[HSE06@PBE] monoclinic ordered Ge0.5Si2.5N4 (Pm, monoclinic): computed band gap = 5.6 eV
[hybrid DFT (HSE06)] SnGeO2 (Cmc21), at 1 GPa: computed band gap = 2.1 eV
[DFT-PBEsol] gray Se (remark: doubtful: it relaxed to a cell whose proportions differ from the given one's by over 8%): computed band gap = 0.4 eV; vs measured: band gap 1.8 eV (hexagonal selenium, quoted experimental value)
[DFT-PBEsol] triclinic ordered Hf0.75Zr0.25O2 (P1, triclinic), +1% equibiaxial strain in (001): computed band gap = 4.0 eV
[DFT (r2SCAN)] rhombohedral Ta2Mo4Co7 (R3m, rhombohedral): computed band gap = 0.0 eV
[optB86b-vdW] rhombohedral ordered Zr0.5Hf0.5C (R-3m, rhombohedral): computed band gap = 0.0 eV
[hybrid DFT (HSE06)] Sc2SeTe2, freestanding sheet: computed band gap = 0.7 eV
[rev-vdW-DF2] monoclinic SnZnO2 (Cm, monoclinic): computed band gap = 1.7 eV